* Mg3ZnO4 [C2/m], (010) surface, 7.5 Å film: RPBE VBM depth below vacuum 4.39 eV
* Ge2SSe [Pmc2_1, #26], ultrathin sheet, 2-layer stack: rev-vdW-DF2 (remark: doubtful) VBM depth below vacuum 4.80 eV [experimental value: Ge2SSe (alloy, Pnma): ionisation energy 5.6 eV (XPS)]
* InGa2P2As [Imm2], (010) surface, 8.0 Å film: PW91 VBM depth below vacuum 4.94 eV
* GeSiO4 [P2_1, #4], (001) slab, thickness t = 21.1 Å: HSE06@PBE VBM depth below vacuum 9.47 eV
* LaAlO3 (lanthanum aluminum oxide) [I4/mcm, #140], (100) slab, thickness t = 8.1 Å: GGA-PBE VBM depth below vacuum 6.07 eV
* GaAlN2 (gallium aluminum nitride) [P3m1, #156], (11-20) slab, thickness t = 9.4 Å: GGA-PBEsol VBM depth below vacuum 5.87 eV
* hexagonal diamond Si [P63/mmc], (11-20) surface, 7.7 Å film, hydrogen-capped: PW91 VBM depth below vacuum 5.00 eV
* Ga2TeSe [R3m, #160], ultrathin sheet, 1L nanosheet: PBE+D3(BJ) (remark: doubtful) VBM depth below vacuum 5.06 eV
* ilmenite-type NbLiO3, (10-11) slab, thickness t = 8.7 Å: r²SCAN+D3(BJ) VBM depth below vacuum 7.62 eV
* TiO2(B), (100) slab, thickness t = 11.6 Å: GGA-PBE VBM depth below vacuum 6.14 eV [experimental value: TiO2 (phase not stated): ionisation energy 7.3 eV]
* HgCdSSe [R3m, #160], (11-20) slab, thickness t = 4.3 Å: PBE+D3 VBM depth below vacuum 5.70 eV
* antifluorite PtK2Cl6, (110) slab, thickness t = 13.7 Å: PBE0@PBE VBM depth below vacuum 8.47 eV
* Al3PN2 [Cmc2_1, #36], (110) slab, thickness t = 15.1 Å: PBE0@PBE VBM depth below vacuum 6.63 eV
* Cs2PdF6 [Fm-3m], (110) surface, 12.6 Å film: GGA-PBEsol VBM depth below vacuum 7.12 eV
* BiSb5Te9 [Cm, #8], ultrathin sheet, 1L nanosheet: r²SCAN+D3(BJ) VBM depth below vacuum 5.12 eV
* MgCdS2 (magnesium cadmium sulfide) [P3m1, #156], (11-20) slab, thickness t = 6.2 Å: HSE VBM depth below vacuum 6.87 eV